DFT results

Ag3InSn3Bi in Pmm2, at 4.5 GPa by GGA-PBEsol → volume 21.7 Å³ per atom
Ta₂Mo₂AgCu₃ in #99 by PET-OMat-S (machine-learned potential) → volume 15.5 Å³ per atom
Co₃RuNi₄Si₄ in #2, -1% biaxial strain in the (100) plane by GGA-PBEsol → volume 10.7 Å³ per atom
LaTaN2O in P4mm by GGA-PBEsol → volume 13.4 Å³ per atom
Au₃Ag₄Pd₂In₃ in #156 by SevenNet-l3i5 (machine-learned potential) → volume 18.9 Å³ per atom
ordered Ga₁.₅Al₀.₅NAs in #6 by r²SCAN → volume 16.2 Å³ per atom
C14H16N2O6 in P-1, at 8 GPa by rVV10 (remark: doubtful: the cell isn't fully relaxed) → volume 6.9 Å³ per atom [measured: C14H16N2O6 (P-1) at ambient pressure: volume 9.51 Å³/atom (298 K, diffraction)]
CaHgAs in #12 by GGA-PBEsol → volume 24.9 Å³ per atom
UCo₄Sn in #216, +0.5% uniaxial strain along [111] by GGA-PBEsol → volume 13.5 Å³ per atom
Ca₂Ir₃As₄ in #99 by TM → volume 18.6 Å³ per atom
Ag₃Ru₄ in #166, +1% biaxial strain in the (0001) plane by GGA-PBEsol → volume 15.0 Å³ per atom
C4H11NO2 in P21/c, at 4.5 GPa by CHGNet 0.3.0+D3(BJ) (machine-learned potential) → volume 5.9 Å³ per atom [measured: C4H11NO2 (P21/c) at ambient pressure: volume 7.95 Å³/atom (200 K, diffraction)]